Crystal; Symmetry; Case; Method; Result; measured
Ga1 In1 N2; R3m; Zn_In defect, 1 in 7; r²SCAN; "lattice parameter a 3.326 Å; lattice parameter c 16.55 Å; mean distance between the dopant and its 4 nearest neighbours 2.013 Å; ΔV_atom/V_atom -2.222 %"; -
Ti2 Zr1; P6̄m2; Mo_Zr defect, 1 in 12; r²SCAN; "lattice parameter a 4.715 Å; lattice parameter c 2.923 Å; mean distance between the dopant and its 11 nearest neighbours 2.912 Å; ΔV_atom/V_atom -1.012 %"; -
Sb2SSeI2; P21/m; -; PBE+D3(BJ); "lattice parameter a 8.529 Å; length of lattice vector b 4.083 Å; lattice parameter c 10.26 Å; conventional unit cell angle β 91.03 degrees"; -
Al1 Ga1 N4 Sc2; I4̄; Pb_Sc defect (site 2 of 2), 25% Pb; GGA-PBEsol; "lattice parameter a 4.768 Å; lattice parameter c 9.152 Å; mean distance between the dopant and its 4 nearest neighbours 2.298 Å; ΔV_atom/V_atom 3.923 %"; -
As3 In4 P1; Pmm2; -; GGA-PBE; "lattice parameter a 4.336 Å; length of lattice vector b 8.685 Å; lattice parameter c 6.124 Å"; -
NaCl-type SnSe; -; Bi_Sn defect, 12.5% Bi; r²SCAN; "lattice parameter a 6.038 Å; mean distance between the dopant and its 6 nearest neighbours 3.023 Å; ΔV_atom/V_atom 0.951 %"; -
N2 Ti3; R3̄c; -; r²SCAN; "lattice parameter a 5.180 Å; lattice parameter c 14.44 Å; ρ_calc 5.097 g/cc; mean NN distance 2.069 Å; shortest nearest-neighbor distance 2.069 Å"; -
Si3Ge2Sn; Cm; -; r²SCAN; "lattice parameter a 17.60 Å; length of lattice vector b 4.029 Å; lattice parameter c 8.066 Å; ρ_calc 4.157 g/cc; mean NN distance 2.424 Å; conventional unit cell angle β 103.5 degrees"; -
TaSiC2; P63mc; Al substituting for Si, 1 in 8; GGA-PBE; "lattice parameter a 3.241 Å; lattice parameter c 11.06 Å; mean distance between the dopant and its 4 nearest neighbours 2.043 Å; ΔV_atom/V_atom 0.850 %"; -
Cs1 Mn2 P2; I4/mmm; -; GGA-PBE; "lattice parameter a 3.817 Å; lattice parameter c 14.79 Å"; a = 4.098, c = 14.215 Å (diffraction)
Al3 Ga1 N4; Cm; -; GGA-PBEsol; "lattice parameter a 11.46 Å; length of lattice vector b 3.131 Å; lattice parameter c 5.420 Å; ρ_calc 4.007 g/cc; mean NN distance 1.898 Å; conventional unit cell angle β 118.2 degrees"; -
theta-CuGa₂; -; Al_Ga defect, 25% Al; GGA-PBEsol; "lattice parameter a 2.803 Å; lattice parameter c 5.752 Å; mean distance between the dopant and its 9 nearest neighbours 2.657 Å; ΔV_atom/V_atom 0.074 %"; -
Fe2Co; Fmmm; -; GGA-PBEsol; "lattice parameter a 2.788 Å; length of lattice vector b 3.973 Å; lattice parameter c 11.89 Å; ρ_calc 8.606 g/cc; mean NN distance 2.416 Å; shortest nearest-neighbor distance 2.416 Å"; -
Cl2 Hf1 N2 Ti1; Pmm2; -; PBE+D3(BJ); "lattice parameter a 3.370 Å; length of lattice vector b 4.030 Å; lattice parameter c 7.882 Å; ρ_calc 5.046 g/cc; mean NN distance 2.201 Å; average interlayer spacing 7.882 Å"; -
sillimanite (Al₂SiO₅); Pnma; Sn_Al defect (4-fold site), 1 in 8; GGA-PBEsol; "lattice parameter a 7.588 Å; length of lattice vector b 5.803 Å; lattice parameter c 7.765 Å; mean distance between the dopant and its 4 nearest neighbours 2.053 Å; ΔV_atom/V_atom 2.100 %"; -
Mo1 Se4 W1; Pmma; -; PBE+D3(BJ); "lattice parameter a 12.76 Å; length of lattice vector b 3.280 Å; lattice parameter c 5.682 Å"; -
Mg1 O3 Zn2; Cm; Li_Zn defect (site 2 of 4), 1 in 12; GGA-PBE; "lattice parameter a 11.89 Å; length of lattice vector b 3.274 Å; lattice parameter c 7.737 Å; mean distance between the dopant and its 4 nearest neighbours 2.007 Å; ΔV_atom/V_atom -0.791 %"; -
γ-TaNO; -; -; GGA-PBE; "lattice parameter a 13.17 Å; length of lattice vector b 3.891 Å; lattice parameter c 6.759 Å; ρ_calc 8.490 g/cc; mean NN distance 1.958 Å; conventional unit cell angle β 107.6 degrees"; a = 12.931, b = 3.874, c = 6.698 Å (powder X-ray diffraction, on the paper's own axes)
Ag1 Pb1 Pt1; Imma; -; DFT-LDA; "lattice parameter a 5.537 Å; length of lattice vector b 5.702 Å; lattice parameter c 7.310 Å; ρ_calc 14.68 g/cc; mean NN distance 2.789 Å; average distance from Pb to its 16 nearest neighbors 3.246 Å"; -
Cd1 Pb4 S4 Se1; Cm; P_S defect (site 3 of 4), 12.5% P; GGA-PBEsol; "lattice parameter a 13.72 Å; length of lattice vector b 4.108 Å; lattice parameter c 10.08 Å; mean distance between the dopant and its 6 nearest neighbours 2.831 Å; ΔV_atom/V_atom -0.954 %"; -
ullmannite-type NiSbSe; -; -; GGA-PBEsol; lattice parameter a 6.028 Å; a = 6.09 Å
O8 Pb5 Zn3; P4mm; Ga_Pb defect (site 1 of 5), 1 in 10; PBE+D3(BJ); "lattice parameter a 4.000 Å; lattice parameter c 17.81 Å; mean distance between the dopant and its 4 nearest neighbours 2.010 Å; ΔV_atom/V_atom -2.435 %"; -
Mo1 Se2 Te2 W1; P6̄m2; Nb_W defect, 1 in 4; rev-vdW-DF2; "lattice parameter a 3.424 Å; lattice parameter c 13.52 Å; mean distance between the dopant and its 6 nearest neighbours 2.603 Å; ΔV_atom/V_atom -0.029 %"; -
Li3Al2; -; (10-11) film, about 11 Å thick ({411} on the underlying cubic axes); GGA-PBEsol; "lattice parameter a 4.445 Å; length of lattice vector b 9.735 Å; mean NN distance 2.726 Å; z_max − z_min of the atomic positions 11.24 Å"; -
Mo3 S8 W1; Pmm2; As_S defect (site 4 of 4), 1 in 16; r2SCAN+D3(BJ); "lattice parameter a 3.187 Å; length of lattice vector b 12.18 Å; lattice parameter c 5.521 Å; mean distance between the dopant and its 3 nearest neighbours 2.518 Å; ΔV_atom/V_atom -0.164 %"; -
B4 Re1 Ru1; P6̄m2; Cu_Ru defect, 1 in 4; r²SCAN; "lattice parameter a 2.908 Å; lattice parameter c 7.340 Å; mean distance between the dopant and its 8 nearest neighbours 2.217 Å; ΔV_atom/V_atom -0.291 %"; -
Cd5 Se1 Te4; R3m; Sb_Te defect (site 1 of 4), 25% Sb; GGA-PBEsol; "lattice parameter a 4.473 Å; lattice parameter c 56.88 Å; mean distance between the dopant and its 4 nearest neighbours 2.814 Å; ΔV_atom/V_atom -0.749 %"; -
Al3 C3 In1; P6̄m2; Tl_In defect, 1 in 4; DFT-LDA; "lattice parameter a 3.376 Å; lattice parameter c 9.387 Å; mean distance between the dopant and its 2 nearest neighbours 2.106 Å; ΔV_atom/V_atom 0.297 %"; -
monoclinic Nb₆C₅; -; -; GGA-PBEsol; "lattice parameter a 5.442 Å; length of lattice vector b 9.404 Å; lattice parameter c 5.429 Å; ρ_calc 7.836 g/cc; mean NN distance 2.132 Å; conventional unit cell angle β 109.6 degrees"; a = 5.447, b = 9.435, c = 5.447 Å (diffraction, on the paper's own axes)
O10 Ta3 V1; Pm; N_O defect (site 2 of 10), 5% N; r²SCAN; "lattice parameter a 3.885 Å; length of lattice vector b 3.808 Å; lattice parameter c 12.75 Å; mean distance between the dopant and its 3 nearest neighbours 2.071 Å; ΔV_atom/V_atom 0.445 %"; -
CdZnSSe; P3m1; -; GGA-PBE; "lattice parameter a 4.094 Å; lattice parameter c 20.41 Å"; -
O8 Sn1 Ti3; Immm; -; r²SCAN; "lattice parameter a 6.032 Å; length of lattice vector b 6.564 Å; lattice parameter c 6.568 Å"; -